Crystal; Symmetry; Case; Functional; Remark; Result; experiment
BiSbSeTe2; R3m; under 3 GPa pressure; PBE+D3; without LO-TO splitting; top zone-centre optical mode 177 1/cm; -
wurtzite SnC; P63mc; +0.75% biaxial strain in the (0001) plane; optB88-vdW; -; volume per atom 17.2 Å³/atom; -
Co2SiO4 (cobalt(II) orthosilicate); Fd-3m; -; BLYP; -; "DOS within ~0.4 eV of E_F 0.587 states/eV per atom; spin polarisation of the electronic states near the Fermi level -99.41 %; maximum atom-resolved spin moment 2.541 μB"; Co2SiO4 (Pnma): ordered moment = 3.9 μB (for Co, 4.2 K, Co1 (4a) site, neutron diffraction)
GeC3; P-4m2; -; GFN1-xTB (tight binding); -; "Hill-averaged shear modulus G_H 201.1 GPa; Young's modulus (Voigt–Reuss–Hill average) 490.5 GPa; single-crystal elastic constant C11 553.7 GPa; single-crystal elastic constant C12 100.9 GPa; single-crystal elastic constant C13 185.5 GPa"; -
alpha-trisilicon tetranitride; -; -1% (11-20) biaxial strain; MACE-MPA-0 (machine-learned potential); -; "E_strain 3.124 meV atom⁻¹; ⟨σ_∥⟩ (tension positive) -4.748 GPa"; -
Hf3TiO8; C222; -; r2SCAN; -; electron effective mass 1.03 mₑ; -
BaPbSn2O6; P4/mmm; +1.6% (001) biaxial strain; PBE; doubtful; "orientationally averaged effective hole mass (harmonic average) 1.242 mₑ; E_strain 5.808 meV atom⁻¹"; -
Sc2Ge2Se5; -; two-dimensional (2D) nanosheet; LDA; -; electron effective mass 0.17 mₑ; -
TiZrO4; P2_1/m; -; LDA; -; volume per atom 10.4 Å³/atom; -
Ti6CN5; C2/m; -; MACE-MPA-0 (machine-learned potential); -; lowest q = 0 optical phonon frequency ν_opt (minus sign if imaginary) 178.9 1/cm; -
SnSiO4; P-3m1; -; rigid-ion Morse (force field); without LO-TO splitting; top zone-centre optical mode 1100 1/cm; -
I-gold monobromide; I4_1/amd; +2% biaxial strain in (110), no Poisson relaxation; PBE+D3(BJ); -; "E_strain 2.710 meV atom⁻¹; ⟨σ_∥⟩ (tension positive) 0.711 GPa"; -
IrPt2; Immm; +1% (001) biaxial strain; LDA; -; average band velocity magnitude at E_F 3.545 10⁵ m/s; -
CdNaO2; P4/mmm; -; PBEsol; -; volume per atom 12.1 Å³/atom; -
In3As2Sb; P3m1; -; PET-OMat-S (machine-learned potential); -; B_0 42 GPa; -
YLuO3; P3m1; uniaxial strain ∥ [0001]: +0.8%; HSE06@PBE; -; theoretical electronic band gap 6.19 eV; -
TaNb5N6; P-6m2; -1.2% (0001) biaxial strain; MACE-MPA-0 (machine-learned potential); -; volume per atom 10.7 Å³/atom; -
wurtzite cadmium(II) selenide; -; +2.25% shear deformation between [11-20] and [1-100]; bond-order (force field); without LO-TO splitting; top zone-centre optical mode 229 1/cm; -
Cr2TeO6; P42/mnm; -; PBE+U; -; "a-axis length 4.630 Å; c 9.185 Å"; a = 4.546, c = 9.014 Å (diffraction)
MgS (magnesium sulphide); F-43m; uniaxial strain ∥ [111]: +1.5%; HSE06@PBE; -; theoretical minimum direct band gap 4.379 eV; -
BaSrHf2O6; P4/mmm; keeping the BaSrTi2O6 lattice; PBEsol; -; "nearest-neighbor distance averaged over all atoms 2.125 Å; average of the 6 shortest interatomic distances from the Hf site 1.971 Å"; -
In5AlN6; Cm; -; WC; -; theoretical minimum direct band gap 0.146 eV; -
CuZn3O4; C2/m; -0.5% biaxial strain in the (001) plane; HSE06; -; total magnetic moment per atom 0.12 μ_B/atom; -
Hg2Sn2SeTe3; P4/mmm; -; r2SCAN; doubtful: it includes the strain energy of another functional's geometry; formation energy -0.18 eV atom⁻¹; -